MoW<sub>2</sub>TaS<sub>8</sub> (space group Pmm2, #25) by GFN1-xTB (tight binding) → density of electronic states g(E) within roughly 0.4 eV on either side of the Fermi level 0.280 states/eV per atom
Au<sub>6</sub>Cs<sub>4</sub>S<sub>5</sub> (space group P31m, #157) by HSE06@PBE → calculated minimum vertical band gap 3.161 eV
Co<sub>2</sub>Mn (space group Fd-3m, #227) by WC → density of electronic states g(E) within roughly 0.2 eV on either side of the Fermi level 1.145 states/eV per atom, DOS spin polarization near E<sub>F</sub> -49.02 %, largest on-site spin moment 3.396 Bohr magnetons
rutile titanium(IV) oxide (space group P4<sub>2</sub>/mnm, #136) by PBE → bulk modulus B<sub>0</sub> 208 GPa [experimental value: bulk modulus 216 GPa (rutile, isothermal)]
rock-salt potassium bromide (space group Fm-3m, #225), at 4 GPa by rSCAN → harmonic mean of the directional hole effective masses 1.086 m_e
Pb<sub>2</sub>Cs<sub>2</sub>Cl<sub>5</sub>Br (space group Cmmm, #65), +4.5% [010]/[100] shear strain by r2SCAN → calculated band gap 2.3 eV
Al<sub>4</sub>CuCo (space group P4/mmm, #123) by PBEsol → density of electronic states g(E) within roughly 0.2 eV on either side of the Fermi level 0.509 states/eV per atom
copper aluminum dioxide (space group I4mm, #107), at 8 GPa by rev-vdW-DF2+U → density of electronic states g(E) within roughly 0.2 eV on either side of the Fermi level 0.182 states/eV per atom, average electron speed at the Fermi level 3.155 10⁵ m/s
titanium orthosilicate (space group Cmmm, #65), [100] axis strained uniaxially by +0.8% by MACE-MPA-0 (machine-learned potential) → strain energy E<sub>s</sub> 0.751 meV/atom, uniaxial stress (tension positive) 3.239 GPa
Cs<sub>2</sub>HF (space group R-3m, #166), [0001] axis strained uniaxially by -1.2% by PBE → unit-cell parameter a 4.435 Å, lattice parameter c 21.51 Å, crystal density 3.886 g/cm³, average nearest-neighbor distance ⟨d<sub>NN</sub>⟩ 3.104 Å, distance from fluorine to the closest atom in its first coordination shell 3.082 Å, first-shell F bond distance (max.) 3.082 Å
cubic caesium lead bromide, at 1.5 GPa by HSE06+D3(BJ) → calculated band gap 1.8 eV
BaPbHf2O6 (space group P4/mmm) by PBE → electron effective mass m* 0.63 m_e
MoWSe<sub>4</sub> (space group Pmmn, #59), [010] axis strained uniaxially by +1% by MACE-MPA-0+D3(BJ) (machine-learned potential) → strain energy E<sub>s</sub> 0.423 meV/atom, uniaxial stress (tension positive) 0.649 GPa
chromium(III) vanadate (space group P-42<sub>1</sub>m, #113), biaxial ε<sub>∥</sub> = -2.4%, (100) plane by PET-OMat-S (machine-learned potential) → average volume per atom 10 Å^3/atom [experimental value: unstrained CrVO4 (Cmcm): volume 11.38 Å³/atom (diffraction)]
hexagonal boron nitride, +1.8% [1-100]/[11-20] shear strain by HSE06@PBE → calculated band gap 4.8 eV [experimental value: unstrained BN (hexagonal, P63/mmc): band gap 5.9 eV (direct)]
Al<sub>5</sub>Ag<sub>3</sub> (space group P4/mmm, #123), (001) plane strained biaxially by +3%, remaining dimensions unchanged by LDA → density of electronic states g(E) within roughly 0.2 eV on either side of the Fermi level 0.347 states/eV per atom
Al<sub>2</sub>Hf<sub>4</sub>CN (space group P-3m1, #164) by SevenNet-l3i5 (machine-learned potential) → average volume per atom 16 Å^3/atom
BiSbSeTe<sub>2</sub>, 2D sheet, in-plane uniaxial ε = +4.5%, ⊥ shortest lattice translation by r2SCAN → resulting in-plane strain in the transverse direction -0.857 %
Ni<sub>3</sub>FeGe<sub>2</sub>O<sub>8</sub> (space group P2<sub>1</sub>/c, #14) by PBE+U → average volume per atom 11 Å^3/atom
Mo<sub>2</sub>NbZr<sub>3</sub>N<sub>6</sub> (space group Cm, #8), biaxial ε<sub>∥</sub> = -1%, (010) plane by PET-MAD-S 1.6 (machine-learned potential) → strain energy E<sub>s</sub> 3.963 meV/atom, mean biaxial stress (tension positive) -5.447 GPa
wurtzite cadmium(II) telluride by Stillinger-Weber (force field) → Hill shear modulus 19.94 GPa, E<sub>Hill</sub> 51.76 GPa, single-crystal elastic constant C11 70.58 GPa, single-crystal elastic constant C12 30.35 GPa, single-crystal elastic constant C13 26.95 GPa, single-crystal elastic constant C33 73.99 GPa [experimental value: CdTe (F-43m): shear modulus 13.9 GPa (polycrystal), Young's modulus 36.5 GPa (polycrystal, 298 K, hot-pressed)]
GeSiN2O (space group P21), -1.5% biaxial strain in the (100) plane by GLLB-SC → calculated minimum vertical band gap 6.109 eV
In₂GaAlN₄ (space group P3m1, trigonal) by PBE0@PBE → calculated band gap 1.9 eV
Al4P3As (space group Amm2) by PW91 → calculated band gap 1.4 eV